Calculated properties

Measurements on Cs2SnI6 (Fm-3m) find a volume of 43.67 Å³/atom (293 K, diffraction). At the DFT-PBEsol level, Cs2SnI6 (No. 225) shows an atomic volume of 42.9 Å³ per atom.
At the MS2 level, HfTi2ZrO8 (No. 89) shows an atomic volume of 10.4 Å³ per atom.
According to DFT-PBEsol, Ta2Nb2CN3 (No. 12) has an atomic volume of 10.5 Å³ per atom.
At the MACE-MPA-0 (machine-learned potential) level, Zn8La4C4As3P (I4mm) shows an atomic volume of 18.9 Å³ per atom.
According to DFT (LDA), cubic double perovskite Cs2AgInBr6 has an atomic volume of 31.3 Å³ per atom.
At the SevenNet-0 (machine-learned potential) level, TaWMo2 (No. 35) shows an atomic volume of 16.5 Å³ per atom.
According to DFT-PBEsol, Cd6Zn4S6Te3Se (P1) has an atomic volume of 25.2 Å³ per atom.
In the lab, Na2Te (Fm-3m) shows a volume of 32.60 Å³/atom (diffraction). At the DFT-PBE level, Na2Te (No. 62) shows an atomic volume of 29.9 Å³ per atom.
According to AM05, CuAgBr2 (No. 115) has an atomic volume of 26.1 Å³ per atom.
According to SevenNet-0 (machine-learned potential), Fe2CoCu (No. 47) (remark: doubtful: it relaxed to a cell whose proportions differ from the given one's by over 8%) has an atomic volume of 11.8 Å³ per atom.
According to DFT-PBEsol, Ti2Co2NiSi4 (No. 156) has an atomic volume of 13.7 Å³ per atom.
At the DFT-PBE level, ordered Ta0.25Nb0.75 (No. 225) shows an atomic volume of 18.2 Å³ per atom.
At the PET-MAD-S 1.6 (machine-learned potential) level, PbWS4 (No. 88) shows an atomic volume of 25.4 Å³ per atom.
Experimentally, SiO2 (P42/mnm) has a volume of 7.75 Å³/atom (diffraction). According to PET-OMat-S+D3(BJ) (machine-learned potential), stishovite (SiO2) (P42/mnm) has an atomic volume of 7.9 Å³ per atom.
At the DFT-PBEsol level, GaAl3N4 (P3m1) shows an atomic volume of 10.7 Å³ per atom.
At the MACE-MPA-0 (machine-learned potential) level, NaLiS3 (No. 36) shows an atomic volume of 21.8 Å³ per atom.
According to DFT-PBE, Lu2VAsO8 (No. 119) has an atomic volume of 13.1 Å³ per atom.
At the DFT-PBEsol level, Sc4Al3Ru (No. 229) shows an atomic volume of 18.0 Å³ per atom.
According to DFT-PBE, CoIr (No. 12) has an atomic volume of 12.8 Å³ per atom.
Measurements on NbCd3 (Pm-3m) find a volume of 18.72 Å³/atom (diffraction). According to DFT-PBEsol, NbCd3 (No. 221) has an atomic volume of 18.9 Å³ per atom.
In the lab, CaCl2 (Pnnm) shows a volume of 28.09 Å³/atom (diffraction). According to DFT-r2SCAN, hydrophilite (CaCl2) has an atomic volume of 28.1 Å³ per atom.
At the DFT-PBEsol level, Zr2TiN3 (P-3m1) shows an atomic volume of 11.0 Å³ per atom.
According to CHGNet 0.3.0 (machine-learned potential), Sr2TiSnO6 (I4/m) has an atomic volume of 13.0 Å³ per atom.
As measured, RbH (Fm-3m) has a volume of 27.50 Å³/atom (diffraction). According to PET-OMAD-S (machine-learned potential), B1 RbH has an atomic volume of 26.1 Å³ per atom.